DFT results

Measurements on BaMg(CO3)2 (R-3m) find a formation enthalpy of -2351 kJ/mol (powder, 298.15 K, temperature dependence of the solubility product). Within DFT (PBE), norsethite barium magnesium carbonate (space group R-3m, no. 166) is found to have a formation energy per atom of -2.2 eV/atom.